[DFT (PBE)] monoclinic CrCoNi2B4 (Pm), under biaxial strain of +1.5% in the (001) plane: a-axis length = 4.091 Å, b lattice parameter = 3.039 Å, c-axis lattice parameter = 5.277 Å, volumetric mass density = 6.875 g/cm³, mean nearest-neighbour distance = 1.971 Å, d_min(Cr–first shell) = 2.138 Å
[DFT (PBE)] rhombohedral TiSiC2 (R3m), ε_[0001] = +2%, uniaxial: a-axis length = 3.179 Å, c-axis lattice parameter = 16.43 Å, volumetric mass density = 3.462 g/cm³, mean nearest-neighbour distance = 1.951 Å, d_min(Si–first shell) = 1.930 Å, distance from silicon to the furthest atom in its first coordination sphere = 1.934 Å
[DFT (PBEsol)] 2H-Si0.5Ge0.5, under biaxial strain of -2.4% in the (11-20) plane: a-axis length = 3.856 Å, c-axis lattice parameter = 6.307 Å, volumetric mass density = 4.043 g/cm³, mean nearest-neighbour distance = 2.366 Å, d_min(Ge–first shell) = 2.366 Å, distance from germanium to the furthest atom in its first coordination sphere = 2.385 Å
[r2SCAN meta-GGA] monoclinic ordered CdS0.5Se0.5 (Cm): a-axis length = 15.71 Å, b lattice parameter = 4.254 Å, c-axis lattice parameter = 10.12 Å, volumetric mass density = 5.133 g/cm³, mean nearest-neighbour distance = 2.577 Å
[DFT (PBEsol)] trigonal MgCd2S2Se (P3m1), under biaxial strain of -1.6% in the (11-20) plane: a-axis length = 4.112 Å, c-axis lattice parameter = 9.969 Å, volumetric mass density = 4.391 g/cm³, mean nearest-neighbour distance = 2.489 Å, d_min(Cd–first shell) = 2.509 Å, distance from cadmium to the furthest atom in its first coordination sphere = 2.616 Å
[rev-vdW-DF2] orthorhombic ordered Sn0.5Ge0.5S (Pmc21): a-axis length = 3.842 Å, b lattice parameter = 4.330 Å, c-axis lattice parameter = 10.90 Å, volumetric mass density = 4.679 g/cm³, mean nearest-neighbour distance = 2.500 Å
[DFT (PBEsol)] orthorhombic TiNiAl2 (Pmc21): a-axis length = 4.315 Å, b lattice parameter = 5.444 Å, c-axis lattice parameter = 4.791 Å, volumetric mass density = 4.737 g/cm³, mean nearest-neighbour distance = 2.621 Å, d_min(Al–first shell) = 2.587 Å
[DFT (PBE)] trigonal Te2MoO9 (P-3m1): a-axis length = 5.390 Å, c-axis lattice parameter = 6.597 Å, volumetric mass density = 4.953 g/cm³, mean nearest-neighbour distance = 1.901 Å, d_min(O–first shell) = 1.898 Å, distance from oxygen to the furthest atom in its first coordination sphere = 1.912 Å
[PBE+D3(BJ)] rhombohedral indium(III) sulfide (R-3m): a-axis length = 3.810 Å, c-axis lattice parameter = 26.36 Å, volumetric mass density = 4.898 g/cm³, mean nearest-neighbour distance = 2.583 Å, d_min(In–first shell) = 2.522 Å, distance from indium to the furthest atom in its first coordination sphere = 2.827 Å; vs expt.: In2S3 (β, I41/amd): density = 4.613 g/cm³ (single crystal)
[DFT (PBEsol)] WMoSe4, sheet, +1.5% uniaxial strain along a shortest lattice vector: a-axis length = 3.318 Å, b lattice parameter = 5.648 Å, mean nearest-neighbour distance = 2.515 Å, distance between the outermost atomic planes = 3.320 Å, d_min(W–first shell) = 2.513 Å, distance from tungsten to the furthest atom in its first coordination sphere = 2.528 Å
[DFT (PBEsol)] monoclinic GaAl2Sb3 (Cc): a-axis length = 7.532 Å, b lattice parameter = 13.05 Å, c-axis lattice parameter = 7.532 Å, volumetric mass density = 4.654 g/cm³, mean nearest-neighbour distance = 2.656 Å, lattice parameter β (conventional cell) = 109.4 degrees
[rev-vdW-DF2] trigonal WZrS3Se (P3m1), 2 GPa: a-axis length = 3.440 Å, c-axis lattice parameter = 11.64 Å, volumetric mass density = 6.269 g/cm³, mean nearest-neighbour distance = 2.506 Å, d_min(W–first shell) = 2.440 Å, distance from tungsten to the furthest atom in its first coordination sphere = 2.582 Å
[DFT (PBE)] hexagonal HgBiO2 (P63/mmc), 1.5 GPa: a-axis length = 3.628 Å, c-axis lattice parameter = 13.91 Å, volumetric mass density = 9.252 g/cm³, mean nearest-neighbour distance = 2.308 Å, d_min(O–first shell) = 2.271 Å, distance from oxygen to the furthest atom in its first coordination sphere = 2.417 Å
[DFT (PBEsol)] hexagonal MgCo6Ge6 (P6/mmm): a-axis length = 4.993 Å, c-axis lattice parameter = 7.624 Å, volumetric mass density = 8.208 g/cm³, mean nearest-neighbour distance = 2.417 Å, d_min(Ge–first shell) = 2.389 Å, distance from germanium to the furthest atom in its first coordination sphere = 2.584 Å; vs expt.: a = 5.071, c = 7.745 Å (diffraction)
[DFT (PBEsol)] orthorhombic manganese(II) sulfide (Cmc21), ε_[001] = -1%, uniaxial: a-axis length = 3.825 Å, b lattice parameter = 6.457 Å, c-axis lattice parameter = 6.258 Å, volumetric mass density = 3.739 g/cm³, mean nearest-neighbour distance = 2.316 Å, d_min(Mn–first shell) = 2.316 Å; vs expt.: unstrained MnS (Fm-3m): density = 4 g/cm³
[DFT (PBE)] Ba2CuCr2P4 (Ibam): a-axis length = 11.82 Å, b lattice parameter = 11.90 Å, c-axis lattice parameter = 5.563 Å